Computed values

We ran HSE06@PBE on beta-quartz GeO2 (P6222) and found that its calculated VBM–CBM gap is 4.85 eV. When GeO2 (rutile, P42/mnm) is measured, the band gap is 4.68 eV (10 K, optical absorption).

We ran HSE03 on a slab model of the (100) surface of HfSi (approximately 10 Å thick, with Pt on the outermost Hf sites) and found that its calculated VBM–CBM gap is 0.00 eV.

When O2Zr (C2/m, No. 12) is calculated with LDA, the calculated VBM–CBM gap is 4.25 eV. In experiments on O2Zr (P21/c), the band gap is 5.5 eV.

We ran rev-vdW-DF2 on a 2D slab of AsGe2V (R3m, No. 160) (3-layer) and found that its calculated VBM–CBM gap is 0.00 eV.